Task: estimate the MACE-MPA-0 (machine-learned potential) result for R8 Ge (space group R-3, no. 148) (+2.4% biaxial strain in the (0001) plane).
Answer: total energy per atom referenced to zero strain 7.070 meV atom⁻¹ and direction-averaged in-plane stress σip (positive for tension) 2.134 GPa

Task: estimate the GGA-PBEsol result for NaLaZr2O6 (space group Amm2, no. 38).
Answer: atomic volume 13.9 Å³/atom

Q: What does PET-MAD-S 1.6 (machine-learned potential) give for PdPtGe (space group Amm2, no. 38) (remark: without LO-TO splitting)?
A: The top zone-centre optical mode is 236 cm^-1.

Q: What does HSE give for BaPbTi2O6 (space group P4/mmm, no. 123) (on the lattice of BaPbHf2O6)?
A: The calculated E_gap is 2.80 eV.

Q: What does PBE+U give for Gd3Ag4Ge4 (space group Immm)?
A: The magnetic moment per atom is 0.00 μ_B/atom.

Q: What does GGA-PBE give for MnFePtCo9 (space group P3m1, no. 156) (+2% biaxial strain in the (0001) plane, other dimensions held)?
A: The magnetic moment per atom is 1.79 μ_B/atom.

Task: estimate the rSCAN result for CaLa2FeO6 (space group R-3, no. 148) (remark: doubtful: it includes the strain energy of another functional's geometry).
Answer: formation energy per atom -2.88 eV per atom

Q: What does GGA-PBEsol give for Ta2NbV3N6 (space group P-6, no. 174) (+3% biaxial strain in the (0001) plane) (remark: doubtful: the average over energy may be far from the value at the Fermi level itself, and can even change the other way)?
A: The mean density of states in a window of roughly ±0.4 eV centred on EF is 0.241 states/eV per atom.

Q: What does GGA-PBE give for TiTaAl6 (space group Cmmm, no. 65) (-3% biaxial strain in the (010) plane)?
A: The mean density of states in a window of roughly ±0.2 eV centred on EF is 0.259 states/eV per atom, the total energy per atom referenced to zero strain is 29.28 meV atom⁻¹ and the direction-averaged in-plane stress σip (positive for tension) is -10.30 GPa.

Q: What does GGA-PBEsol give for CaCu5-type YNi5?
A: The calculated density is 8.117 g/cm^3, the mean NN distance is 2.459 angstrom, the unit-cell edge length a is 4.812 angstrom, the c is 3.902 angstrom and the ⟨d⟩ from the Y site to its 18 NNs is 2.991 angstrom.
Experiment gives YNi5 (P6/mmm) a density of 7.76 g/cm³ (CaCu5 type, X-ray density from lattice constants) and a = 4.879 Å (CaCu5 type, powder, 293 K, X-ray diffraction).

Task: estimate the PET-MAD-S 1.6+D3(BJ) (machine-learned potential) result for ZnSiO3 (space group C2/m) (+3% uniaxial strain along [010], other dimensions held).
Answer: softest optical mode frequency at q = 0 (negative if unstable) 94.08 cm^-1

Q: What does GGA-PBEsol give for In3AsSb2 (space group P3m1, no. 156)?
A: The incompressibility is 46 GPa.

Q: What does LDA give for TaSi3C2Ge2 (space group P3m1, no. 156)?
A: The atomic volume is 14.5 Å³/atom.

Task: estimate the GGA-PBEsol result for NbAu2 (space group P6/mmm) (at 3 GPa).
Answer: atomic volume 16.6 Å³/atom
When NbAu2 (P6/mmm) at ambient pressure is measured, the volume is 16.89 Å³/atom (diffraction).

Q: What does GGA-PBEsol give for Sb2WO6 (space group Aea2, no. 41) (+3% biaxial strain in the (010) plane)?
A: The unit-cell edge length a is 5.474 angstrom, the b is 16.20 angstrom, the c is 5.583 angstrom, the calculated density is 7.020 g/cm^3, the mean NN distance is 1.929 angstrom and the shortest Sb–neighbor distance in the first coordination shell is 2.040 angstrom.
In experiments on unstrained Sb2WO6 (tungstibite, P21212), the density is 6.9 g/cm³ (single crystal).

Task: estimate the GGA-PBEsol result for Ta2MoCo9 (space group R-3m, no. 166) (+1.6% uniaxial strain along [0001], other dimensions held) (remark: doubtful).
Answer: total energy per atom referenced to zero strain 4.508 meV atom⁻¹